Calculated properties

HSE gives the neutral selenium vacancy (next to 1 Cd and 3 Mg) in Mg2Cd2Se3Te (space group No. 8) (32 atoms per supercell) a computed largest spacing between adjacent energy levels near the Fermi level of 2.256 eV and a computed ε(lowest unoccupied) − ε(highest occupied) of 2.256 eV. vdW-DF3-opt2 predicts that silver at the mercury position in HgZn3Te4 (space group No. 31) (1 out of 4) has a computed largest spacing between adjacent energy levels near the Fermi level of 0.598 eV and a computed ε(lowest unoccupied) − ε(highest occupied) of 0.000 eV. HSE gives Ga substituting for Cd in Mg3CdS4 (space group P-43m) (1 in 8) a computed largest spacing between adjacent energy levels near the Fermi level of 2.924 eV and a largest on-site spin moment of 0.251 μB. DFT-LDA predicts that LiLuNiGe (space group No. 216) has a computed largest spacing between adjacent energy levels near the Fermi level of 0.581 eV and a computed ε(lowest unoccupied) − ε(highest occupied) of 0.581 eV. WC predicts that TiSiO4 (space group F-43m) has a computed largest spacing between adjacent energy levels near the Fermi level of 4.079 eV and a computed ε(lowest unoccupied) − ε(highest occupied) of 4.079 eV. HSE gives I substituting for Te in HgZn3S3Te (space group P3m1) (1 in 4) a computed largest spacing between adjacent energy levels near the Fermi level of 1.094 eV and a computed ε(lowest unoccupied) − ε(highest occupied) of 0.000 eV. r²SCAN gives Cu2CoSiO5 (space group No. 12) a computed largest spacing between adjacent energy levels near the Fermi level of 0.430 eV and a computed ε(lowest unoccupied) − ε(highest occupied) of 0.430 eV. Measurements on undoped AgGaSe2 (I-42d) find a band gap of 1.81 eV (298 K, direct). r²SCAN gives rhenium at the silver position in chalcopyrite AgGaSe2 (space group No. 122) (dopant: Re, 12.5%) a computed largest spacing between adjacent energy levels near the Fermi level of 0.357 eV and a computed ε(lowest unoccupied) − ε(highest occupied) of 0.000 eV. HSE gives Mg2SeTe (space group No. 123) a computed largest spacing between adjacent energy levels near the Fermi level of 1.407 eV and a computed ε(lowest unoccupied) − ε(highest occupied) of 1.407 eV. HSE gives the neutral vanadium vacancy in K2BaMnV2O8 (space group No. 164) (28 atoms per supercell) a computed largest spacing between adjacent energy levels near the Fermi level of 1.705 eV, a computed ε(lowest unoccupied) − ε(highest occupied) of 0.000 eV and a total spin moment per cell of 5 μB. HSE06+D3(BJ) predicts that antimony at the tin position (site 3 of 5) in CdSn5O6 (space group No. 1) (1 out of 15) (remark: doubtful: the cell may not be fully relaxed) has a computed largest spacing between adjacent energy levels near the Fermi level of 0.529 eV. Measurements on undoped MgSe (zinc blende, F-43m) find a band gap of 4.05 eV (300 K). WC predicts that sulfur at the selenium position in B4 MgSe (dopant: S, 6.25%) has a computed largest spacing between adjacent energy levels near the Fermi level of 2.503 eV and a computed ε(lowest unoccupied) − ε(highest occupied) of 2.503 eV. In the lab, undoped InGaZnO4 (R-3m) shows a band gap of 3.27 eV (powder, optical gap). PBE0 gives Mn substituting for Zn in InGaZnO4 (space group R3m) (1 in 4) a computed largest spacing between adjacent energy levels near the Fermi level of 2.398 eV, a computed ε(lowest unoccupied) − ε(highest occupied) of 2.398 eV, a total spin moment per cell of 5 μB and a largest on-site spin moment of 4.279 μB. r²SCAN predicts that chromium at the copper position (site 1 of 2) in Cu3PS4 (space group No. 31) (dopant: Cr, 8.33%) has a computed largest spacing between adjacent energy levels near the Fermi level of 0.810 eV and a computed ε(lowest unoccupied) − ε(highest occupied) of 0.810 eV. In experiments on undoped LiGeSe2 (P-1), the band gap is 2.08 eV (UV-visible-NIR diffuse reflectance). DSH predicts that tellurium at the selenium position (site 3 of 6) in LiGeSe2 (space group No. 2) (1 out of 24) has a computed largest spacing between adjacent energy levels near the Fermi level of 2.284 eV and a computed ε(lowest unoccupied) − ε(highest occupied) of 2.284 eV. As measured, undoped H6PNO4 (I-42d) has an optical gap of 6.8 eV (approximate one-photon absorption edge). r²SCAN gives antimony at the phosphorus position in ADP (H6PNO4) (space group No. 122) (1 out of 4) a computed largest spacing between adjacent energy levels near the Fermi level of 4.181 eV and a computed ε(lowest unoccupied) − ε(highest occupied) of 4.181 eV. HISS gives Mg substituting for Na (site 1 of 2) in KNa2SbCl6 (space group R3) (1 in 8) a computed largest spacing between adjacent energy levels near the Fermi level of 3.875 eV, a computed ε(lowest unoccupied) − ε(highest occupied) of 0.000 eV, a total spin moment per cell of 1 μB and a largest on-site spin moment of 0.122 μB. TM gives Hf2Zr2SSe7 (space group No. 156) a computed largest spacing between adjacent energy levels near the Fermi level of 0.485 eV and a computed ε(lowest unoccupied) − ε(highest occupied) of 0.485 eV. HSE gives sulfur at the nitrogen position (site 2 of 3) in Zn3MoN4 (space group No. 31) (1 out of 16) a computed largest spacing between adjacent energy levels near the Fermi level of 1.645 eV, a computed ε(lowest unoccupied) − ε(highest occupied) of 1.308 eV, a total spin moment per cell of 1 μB and a largest on-site spin moment of 0.466 μB. r²SCAN gives Si substituting for Ga (site 1 of 3) in Ga5Al2Sb7 (space group P1) (1 in 10) a computed largest spacing between adjacent energy levels near the Fermi level of 0.590 eV and a computed ε(lowest unoccupied) − ε(highest occupied) of 0.000 eV. MS2 gives the neutral oxygen self-interstitial in HfGeO4 (space group No. 15) (24 atoms per supercell) a computed largest spacing between adjacent energy levels near the Fermi level of 4.594 eV and a computed ε(lowest unoccupied) − ε(highest occupied) of 4.594 eV. TASK predicts that neutral antisite platinum on the sulfur sublattice (site 5 of 5) in Sn2Pt2S7Te (space group No. 8) (24 atoms per supercell) has a computed largest spacing between adjacent energy levels near the Fermi level of 1.154 eV and a computed ε(lowest unoccupied) − ε(highest occupied) of 1.154 eV. HSE gives lead at the aluminum position in In3AlPAs3 (space group No. 6) (1 out of 4) a computed largest spacing between adjacent energy levels near the Fermi level of 0.309 eV and a computed ε(lowest unoccupied) − ε(highest occupied) of 0.000 eV. As measured, undoped CdTe (phase not stated) has a band gap of 1.5 eV (unstressed). HSE gives lead at the cadmium position in cinnabar-type CdTe (space group No. 152) (1 out of 12) a computed largest spacing between adjacent energy levels near the Fermi level of 1.039 eV and a computed ε(lowest unoccupied) − ε(highest occupied) of 1.039 eV.